Computed values

CrTi2MoN4 [P3m1], (11-20) surface, 4.2 Å film / r²SCAN (remark: doubtful: it includes the strain energy of another functional's geometry) / surface energy γ: 2.45 J m-2
Ca4ZnAl [P4/mmm], (110) surface, 13.0 Å film / LDA (remark: doubtful) / DOS near E$_{F}$ (about ±0.2 eV): 0.869 states/eV per atom
WC-type RuB / r²SCAN / DOS near E$_{F}$ (about ±0.2 eV): 0.260 states/eV per atom / mean carrier speed at the Fermi energy: 7.009 10⁵ m/s
tetragonal Li$_{2}$AuSn$_{2}$(001) [I4$_{1}$/amd, tetragonal], film 4.9 angstroms in thickness / PET-OMAD-S (machine-learned potential) / surface energy γ: 0.81 J m-2
LaPtPdGa2 [P4/nmm], (100) surface, 6.5 Å film / r²SCAN+SOC (remark: doubtful: it includes the strain energy of another functional's geometry) / surface energy γ: 1.22 J m-2
cubic DyTl [Pm$\bar{3}$m, cubic] / PBEsol / DOS near E$_{F}$ (about ±0.2 eV): 4.909 states/eV per atom / mean carrier speed at the Fermi energy: 0.854 10⁵ m/s / near-E$_{F}$ spin polarization: -84.74 % / maximum spin magnetic moment on a single atom: 4.609 μB
tetragonal YMnFeSi$_{2}$(100) [I$\bar{4}$m2, tetragonal], film 3.8 angstroms in thickness / HSE06 / net magnetization: 1.20 μ_B/atom
rhombohedral Ti$_{2}$AlC [R3m, rhombohedral], neutral Va$_{Al}$, periodic cell with 64 atoms / r²SCAN / DOS near E$_{F}$ (about ±0.4 eV): 0.442 states/eV per atom
Mg5Ni3O8 [R-3m] / HSE06 / calculated maximum gap around the Fermi energy: 4.926 eV / calculated highest occupied to lowest unoccupied eigenvalue gap: 4.926 eV / maximum spin magnetic moment on a single atom: 1.698 μB
orthorhombic Ir$_{6}$Zn$_{3}$AlGa$_{2}$ [Cmmm, orthorhombic] / PBEsol / polycrystalline P-wave velocity: 5.009 km s⁻¹ / transverse sound velocity v$_{t}$ of the polycrystalline aggregate: 2.662 km s⁻¹ / Θ$_{D}$ (elastic): 372.4 K
CaMn2NAs [Cmcm] / MS0 / maximum spin magnetic moment on a single atom: 3.648 μB
tetragonal LaAu$_{5}$Ga$_{2}$Sn [P4/mmm, tetragonal], neutral Va$_{Au}$ (8-fold site), periodic cell with 36 atoms / PBEsol / DOS near E$_{F}$ (about ±0.4 eV): 0.410 states/eV per atom
tetragonal CaZnPtGe$_{2}$ [I$\bar{4}$m2, tetragonal] / PBEsol / enthalpy of formation: -0.59 eV/atom
orthorhombic Al$_{4}$ZrSiO$_{10}$ [Amm2, orthorhombic] / MACE-MPA-0 (machine-learned potential) / ω$_{max}$(Γ) of the simulation cell: 902.3 cm⁻¹
tetragonal UCuSb$_{2}$(100) [P4/nmm, tetragonal], film 6.4 angstroms in thickness / CHGNet 0.3.0 (machine-learned potential) / surface energy γ: 0.55 J m-2
rhombohedral Sr$_{2}$TeBr$_{2}$ [R$\bar{3}$m, rhombohedral], neutral H$_{i}$, 35-atom cell, chemical potentials of the pure elements / r²SCAN+D3(BJ) / defect formation enthalpy ΔH$_{f}$: 1.76 eV
cubic Be$_{4}$CoAl [F$\bar{4}$3m, cubic] / PBEsol / calculated maximum gap around the Fermi energy: 0.497 eV / calculated highest occupied to lowest unoccupied eigenvalue gap: 0.497 eV
rhombohedral Cd$_{2}$Zn$_{2}$S$_{3}$Te [R3m, rhombohedral] / N12-SX / calculated lowest direct band-gap energy E$_{dir}$: 0.627 eV
K$_{2}$CuCoH$_{6}$, (11$\bar{2}$0)-cut slab, thickness t ≈ 11 Å (ordered-cell indices) / MS1 / VBM depth below vacuum: 2.93 eV
trigonal Hf$_{3}$S$_{3}$Se$_{2}$Te [P3m1, trigonal], As$_{Te}$, 1 out of 4 / HSE06+D3(BJ) / DOS near E$_{F}$ (about ±0.4 eV): 0.073 states/eV per atom
orthorhombic BPSe$_{4}$ [P222, orthorhombic], As$_{Se}$ (site 1 of 2), 1 out of 32 / HSE06+D3 / calculated maximum gap around the Fermi energy: 1.151 eV / calculated highest occupied to lowest unoccupied eigenvalue gap: 0.912 eV / maximum spin magnetic moment on a single atom: 0.164 μB
orthorhombic In$_{2}$MnTeO$_{8}$ [Cmmm, orthorhombic] / PBEsol / maximum spin magnetic moment on a single atom: 2.494 μB
tetragonal FeCo$_{5}$Ga$_{2}$ [I4/mmm, tetragonal], neutral Fe$_{Ga}$, 32-atom cell, chemical potentials of the pure elements / r²SCAN+rVV10 (remark: doubtful: it includes the strain energy of another functional's geometry) / defect formation enthalpy ΔH$_{f}$: -0.23 eV
orthorhombic Mg$_{4}$Hf$_{4}$SbAs$_{3}$ [Amm2, orthorhombic] / r²SCAN / DOS near E$_{F}$ (about ±0.4 eV): 0.395 states/eV per atom / Hill-averaged shear modulus G$_{H}$: 46.19 GPa / Young's modulus (Voigt–Reuss–Hill average): 116.9 GPa / formation energy referenced to the I4/mmm phases of MgHfSb and MgHfAs: 15.46 meV atom⁻¹ / ν$_{H}$: 0.265 / polycrystalline P-wave velocity: 4.335 km s⁻¹
monoclinic Al$_{7}$N$_{2}$As$_{5}$ [Cm, monoclinic] / HSE06 / calculated maximum gap around the Fermi energy: 0.381 eV / calculated highest occupied to lowest unoccupied eigenvalue gap: 0.381 eV
Mg7CdRh4 [C2], middle pair / HSE06 / DOS near E$_{F}$ (about ±0.4 eV): 0.277 states/eV per atom
tetragonal Mg$_{3}$La$_{4}$Y(110) [P4/mmm, tetragonal], film 8.2 angstroms in thickness / r²SCAN / DOS near E$_{F}$ (about ±0.2 eV): 1.243 states/eV per atom
orthorhombic ZrMnGe(010) [Pnma, orthorhombic], film 3.7 angstroms in thickness / PBEsol / net magnetization: 0.89 μ_B/atom
monoclinic TeO$_{3}$ [C2/m, monoclinic], nanosheet, 1-layer / evGW0@r²SCAN / calculated E$_{gap}$: 7.02 eV [experiment: bulk TeO3 (R-3c): band gap 3.1 eV (reanalysis of a published diffuse reflectance spectrum)]
SbGaSe$_{2}$Te, I$_{Se}$ (2-fold site) in a sheet, 1 out of 8 / TASK (remark: doubtful) / work function φ: 4.78 eV
cubic YPd$_{7}$ [Fm$\bar{3}$m, cubic], neutral Va$_{Pd}$ (next to 10 Pd and 2 Y), periodic cell with 32 atoms / HSE06 / DOS near E$_{F}$ (about ±0.4 eV): 0.675 states/eV per atom
tetragonal Mg$_{2}$Si(100) [P4/nmm, tetragonal], film 4.1 angstroms in thickness / r²SCAN / surface energy γ: 0.69 J m-2